formula  symmetry  system  method  remark  result  observed
Ta₄RuS₈  P3̄m1  -  PBE+D3(BJ)  -  volume 17.3 Å³/atom  -
Ag2BrI  C2/m  -  PBE+D3(BJ)  -  hole mass (harmonic mean over directions) 0.549 m_e  -
ScAlO₃  Cm  ε_[100] = -1.6%, uniaxial  LAK  doubtful  electron effective mass 1.68 m_e  -
Sr₂HfZrO₆  Pmm2  pressurized to 9 GPa  optB88-vdW  doubtful  volume 13.6 Å³/atom  -
Nb2S3Se  P3m1  -  GFN1-xTB (tight binding)  -  volume 16.4 Å³/atom  -
In  Pm-3m  -  revPBE+D3  -  volume 29.2 Å³/atom  In (I4/mmm): volume = 26.14 Å³/atom (diffraction)
PtBi4  P4/nbm  +5.4% shear strain between [110] and [001]  GGA-PBE  -  mean distance to the nearest neighbour 2.946 Å; shortest distance from Pt to its first shell of neighbours 2.938 Å; longest distance from Pt to its first shell of neighbours 2.978 Å  -
Ba2H3NO6  P-62m  +2% uniaxial strain along [0001]  PBE+D3(BJ)  -  energy relative to the unstrained cell 1.212 meV/atom; uniaxial stress, positive in tension 1.482 GPa  -
Ta2Nb2VMoN6  P-6  +3% uniaxial strain along [0001]  r²SCAN  -  mean transverse strain -0.610 %  -
MgCdZn₂Si₂O₈  C2  -0.5% (010) biaxial strain  r²SCAN  doubtful  hole mass (harmonic mean over directions) 2.845 m_e  -
ScInN2  R-3m  +2.4% biaxial strain in the (0001) plane, other dimensions held  PET-OMAD-S (machine-learned potential)  without LO-TO splitting  highest zone-center phonon 540 cm-1  -
VC  P6₃/mmc  from an initial WZ structure  GGA-PBE  -  volume 10.6 Å³/atom  VC (Fm-3m): volume = 9.14 Å³/atom (diffraction)